Cs2SrPbCl6 (Fm-3m) by DFT-r2SCAN -> theoretical minimum direct energy gap 4.794 eV
Cd2ZrO4 (Imma), on the lattice of Mg2ZrO4 by DFT-HSE06 -> theoretical minimum direct energy gap 4.006 eV
SrPb2SnTe4 (P2/m), on the lattice of CaPb2SnTe4 by DFT-HSE06 -> theoretical minimum direct energy gap 0.898 eV
NaLiAu2Pb2Te4 (P2), -2% uniaxial strain along [100] by GLLB-SC -> theoretical minimum direct energy gap 2.275 eV
NBrCl (P-1), +2.4% biaxial strain in the (100) plane, other dimensions held by evGW@r²SCAN -> theoretical minimum direct energy gap 5.497 eV
PtS2Cl6 (P-1), at 8 GPa by HSE06+D3(BJ) -> theoretical minimum direct energy gap 2.933 eV
SrAuP (P6_3/mmc) by HISS -> theoretical minimum direct energy gap 0.164 eV
CsInS2 (I4/mcm) by DFT-HSE06 -> theoretical minimum direct energy gap 3.239 eV, hole effective mass (harmonic mean over directions) 0.817 m₀
Al6P2AsSb3 (P3m1) by DFT-r2SCAN -> theoretical minimum direct energy gap 0.662 eV
Al3PAsSb (Cm), at 1.5 GPa by DD-RSH-CAM -> theoretical minimum direct energy gap 1.440 eV
ordered CaS0.5Se0.5 (P4/mmm) by DFT-HSE06 -> theoretical minimum direct energy gap 3.212 eV
MgV2S6 (C2/m) by SOGGA11-X -> theoretical minimum direct energy gap 3.307 eV
AsF4 (P1) by DFT (LDA) -> theoretical minimum direct energy gap 4.452 eV
InGa3AlSb5 (R3m), +2% biaxial strain in the (0001) plane by DFT-HSE06 -> theoretical minimum direct energy gap 0.285 eV
SrHfV2O8 (C2/m), -1.5% uniaxial strain along [001] by BLYP+U -> theoretical minimum direct energy gap 3.445 eV
magnesium silicon diphosphide (Cm) by DFT-HSE06 -> theoretical minimum direct energy gap 1.003 eV; vs experiment: MgSiP2 (chalcopyrite, I-42d): band gap 2.34 eV (UV-vis-NIR transmittance)
CsKRb2Mg4Bi4 (I4mm) by DFT-PBEsol -> theoretical minimum direct energy gap 0.476 eV
cadmium(II) sulfide (R3m) by DFT (LDA) -> theoretical minimum direct energy gap 0.828 eV; vs experiment: CdS (hexagonal, P63mc): band gap 2.42 eV
GaAlInB2N5 (Cm) by DFT-HSE06 -> theoretical minimum direct energy gap 3.257 eV
CsZnBiBr6 (P312), on the lattice of CsCdBiBr6 by DFT-HSE06 -> theoretical minimum direct energy gap 4.360 eV
Ga3AlAsSb3 (Pmm2) by DFT-PBEsol -> theoretical minimum direct energy gap 0.225 eV
Ba3SrC8 (C2) by PBEsol+D3(BJ) -> theoretical minimum direct energy gap 2.184 eV
wolframite-type magnesium tungsten oxide (P2/c), +1.6% biaxial strain in the (001) plane, other dimensions held by DFT-HSE06 -> theoretical minimum direct energy gap 4.890 eV; vs experiment: unstrained MgWO4 (wolframite, monoclinic, P2/c): band gap 4.06 eV
NaGaAs (C2/m) by M06-SX -> theoretical minimum direct energy gap 1.192 eV
yttrium orthoniobate (I4_1/amd) by N12-SX -> theoretical minimum direct energy gap 5.949 eV; vs experiment: YNbO4 (C2/c): optical gap 4.4 eV (at an unstated temperature, from Tauc plots of transmittance, on a single crystal)
SrPdO3 (C2/m), on the lattice of BaPdO3 by DFT-HSE06 -> theoretical minimum direct energy gap 3.374 eV
Ba2ZrTiS6 (Fm-3m) by r²SCAN+rVV10 -> theoretical minimum direct energy gap 0.247 eV
ordered In0.5Al0.5N (I-42d), -1% uniaxial strain along [001] by DFT-r2SCAN -> theoretical minimum direct energy gap 1.822 eV; vs experiment: In0.5Al0.5N (alloy, wurtzite, P63mc): optical gap 2.56 eV (film, sputtered on sapphire, degenerate n-type 10^20-10^21 cm-3, Burstein-Moss shifted)
GeTiO4 (Cc), -1% biaxial strain in the (100) plane by GW (G₀W₀@r²SCAN) -> theoretical minimum direct energy gap 7.115 eV
akimotoite (magnesium metasilicate) (R-3), +4.5% uniaxial strain along [0001] by DFT-HSE06 -> theoretical minimum direct energy gap 7.736 eV; vs experiment: unstrained MgSiO3 (enstatite, Pbca): band gap 8.8 eV (300 K, normal-incidence specular reflectance)
B4P3Sb (Amm2) by HSEsol -> theoretical minimum direct energy gap 1.169 eV
Ca4AsSeSCl (I-4m2) by DFT (LDA) -> theoretical minimum direct energy gap 1.296 eV